With DFT (r2SCAN), we obtain for InNb3O9 (P21, monoclinic) a low-frequency dielectric constant of 48.7.

Calculations on Ga5Nd3O14Si (P3, trigonal) with DFT (r2SCAN) yield a low-frequency dielectric constant of 21.3.

With DFT (r2SCAN), we obtain for Hf3Ni3Sb4 (I-43d, cubic) a low-frequency dielectric constant of 43.8.

Calculations on F4PbPd (I4/mcm, tetragonal) with PBE0 yield a low-frequency dielectric constant of 16.0.

With r2SCAN+U, with HSE06's ε∞, we obtain for Co3Fe8O16Zn (P-4m2, tetragonal) a low-frequency dielectric constant of 15.5.

With r2SCANh, we obtain for Al2PSb (I-42d, tetragonal) a low-frequency dielectric constant of 10.5.

Calculations on Cu2GeS2Te (Imm2, orthorhombic) with DFT (r2SCAN) yield a low-frequency dielectric constant of 13.9.

With r2SCANh, we obtain for Li2CaSiO4 (I-42m) a low-frequency dielectric constant of 8.9.

Calculations on cubic lanthanum(III) oxide (Ia-3, cubic) with DFT (r2SCAN) yield a low-frequency dielectric constant of 17.3. In experiments on La2O3 (Ia-3), the static permittivity is 17 (film, electrical measurement).

With DFT (r2SCAN), we obtain for Al2Cu2STe3 (C2, monoclinic) a low-frequency dielectric constant of 9.9.

Calculations on LaGaTe2 (R-3m) with r2SCANh yield a low-frequency dielectric constant of 28.0.

With DFT (r2SCAN), we obtain for Sr4GaON3 (Pbca) a low-frequency dielectric constant of 26.5.

Calculations on STeZn2 (I-42d, tetragonal) with HSEsol yield a low-frequency dielectric constant of 9.4.

With r2SCAN0, we obtain for cubic monocalcium silicate perovskite (Pm-3m, cubic) a low-frequency dielectric constant of 17.8. Experiment gives CaSiO3 (pseudo-wollastonite (α)) a static permittivity of 6.82 (ceramic, microwave frequency).

Calculations on Br4Na2Pb (Cmmm, orthorhombic) with HSEsol yield a low-frequency dielectric constant of 9.7.

Calculations on α-O5TiY2 with r2SCANh yield a low-frequency dielectric constant of 14.2.

Calculations on CuGd3O6 (P-1, triclinic) with r2SCAN+U, with HSE06's ε∞ yield a low-frequency dielectric constant of 15.5.

With r2SCANh, we obtain for ZnIn2SnO6 (Ibca) a low-frequency dielectric constant of 11.3.

Calculations on zircon scandium orthovanadate with DFT (r2SCAN) yield a low-frequency dielectric constant of 17.6.

With r2SCANh, we obtain for Ti3GeO8 (C222) a low-frequency dielectric constant of 25.9.

With PBE0, we obtain for bixbyite dysprosium(III) oxide a low-frequency dielectric constant of 12.6. Experimentally, it has a static permittivity of 11 (bixbyite, approximate value).

Calculations on MnO5Ra2Ti (Ima2, orthorhombic) with r2SCAN+U, with PBEsol+U's ε∞ yield a low-frequency dielectric constant of 17.6.

Calculations on O4WZr (I41/amd, tetragonal) with r2SCAN+U, with HSE06's ε∞ yield a low-frequency dielectric constant of 22.8.

Calculations on GdGaO3 (Pnma) with r2SCAN, with HSE06's ε∞ yield a low-frequency dielectric constant of 20.2.